Computed values

Hf2Pt2Se7Te (space group P3m1) by r2SCAN+rVV10 (remark: doubtful: the gap is so narrow that the bands may be crossed or inverted) => computed minimum direct energy gap 0.900 eV
AuInSe2 (space group C2) by WC => computed minimum direct energy gap 0.906 eV
InAl4SbAs4 (space group Imm2) by r²SCAN => computed minimum direct energy gap 1.347 eV
Al5P2As3 (space group I-4m2), +2% isotropic strain within the (110) plane by PBE0 => computed minimum direct energy gap 2.872 eV
CsRb3I8 (space group Cm) by DSH => computed minimum direct energy gap 2.131 eV
rock-salt SrO by HSE => computed minimum direct energy gap 4.886 eV; vs measured: smallest direct gap 5.79 eV (NaCl structure, 2 K, at X)
1T-HfSe2 (space group P-3m1), at 3 GPa by HSE06+D3(BJ) => computed minimum direct energy gap 1.786 eV; vs measured: HfSe2 (1T, P-3m1) at ambient pressure: smallest direct gap 2.02 eV (reflectivity)
zinc-blende ZnTe, under uniaxial strain of +1.6% in the [111] direction, other dimensions fixed by DD-r2SCANH => computed minimum direct energy gap 2.371 eV; vs measured: unstrained ZnTe (zincblende, F-43m): band gap 2.3 eV